Y2Ge2O7 in C2/m by HSE06 -> V/N 14.1 A^3/atom [experimental value: Y2Ge2O7 (P41212): volume 13.02 Å³/atom (diffraction)]
413 MAX phase Ti4AlN3 by PBEsol -> V/N 11.1 A^3/atom [experimental value: volume 11.33 Å³/atom (diffraction)]
beta-GaS by r²SCAN+rVV10 -> V/N 21.5 A^3/atom [experimental value: volume 21.57 Å³/atom (diffraction)]
beta′-MoO3 in P21/c by r2SCAN -> V/N 13.4 A^3/atom [experimental value: volume 13.34 Å³/atom (diffraction)]
Zn8Te2Se5S in P3m1 by r2SCAN -> V/N 23.8 A^3/atom
ZnBa2Sb2 in Ibam by r²SCAN+rVV10 -> V/N 35.6 A^3/atom [experimental value: volume 35.37 Å³/atom (200 K, diffraction)]
MgRbAs in P4/nmm by r2SCAN -> V/N 28.7 A^3/atom
Re2B in I4/mcm by r2SCAN -> V/N 11.5 A^3/atom
AgGe(NH3)I3 in Cc by HSE06 -> V/N 27.8 A^3/atom
Al12K3O4N10 in I-42m by r²SCAN+rVV10 -> V/N 14.4 A^3/atom
TiScC in R-3m by r2SCAN -> V/N 15.3 A^3/atom
La2RuIr3 in P-3m1 by r²SCAN+rVV10 -> V/N 18.8 A^3/atom
Ir3Ru9Pr5CsSi10Sb2 in Pmm2 by r2SCAN -> V/N 19.2 A^3/atom
Cd2Rb2O3 in C2/m by r2SCAN -> V/N 20.4 A^3/atom
Sn2K2O3 in I213 by r2SCAN -> V/N 20.9 A^3/atom [experimental value: Sn2K2O3 (R-3m): volume 21.28 Å³/atom (diffraction)]
MoV2C3 in C2/m by r2SCAN -> V/N 9.4 A^3/atom
BiTa2 in P4/nmm by rev-vdW-DF2 -> V/N 22.5 A^3/atom
KMo3Te3 in P63/m by r²SCAN+rVV10 -> V/N 26.4 A^3/atom
Pd2SiSb in P21/m by r2SCAN -> V/N 17.9 A^3/atom
Bi3Sc4Te in Cmmm by r²SCAN+rVV10 -> V/N 26.4 A^3/atom
PdSeS in P21/c by r²SCAN+rVV10 -> V/N 20.5 A^3/atom
Fe5CoGe6 in P2/m by r2SCAN -> V/N 14.5 A^3/atom
AlTi2B6 in P6/mmm by r2SCAN -> V/N 8.5 A^3/atom
NaCoP in P4/nmm by r2SCAN -> V/N 15.7 A^3/atom
BeSiB2As4 in I-4 by HSE06 -> V/N 16.1 A^3/atom
ScLuNa2O4 in C2/m by r²SCAN+rVV10 -> V/N 12.2 A^3/atom
RuZr3Ba24O31S in P4mm by r2SCAN -> V/N 21.0 A^3/atom
Zr2RbN3 in I4/mmm by r2SCAN -> V/N 16.1 A^3/atom
Co5Pt2 in C2/m by r2SCAN -> V/N 12.3 A^3/atom
CuBa4Li3P4 in P63/mmc by r²SCAN+rVV10 -> V/N 24.7 A^3/atom
Na4P2Se6 in P-1 by r²SCAN+rVV10 -> V/N 25.2 A^3/atom
B2 NiAl in Pm-3m by r2SCAN -> V/N 11.7 A^3/atom [experimental value: volume 11.96 Å³/atom (diffraction)]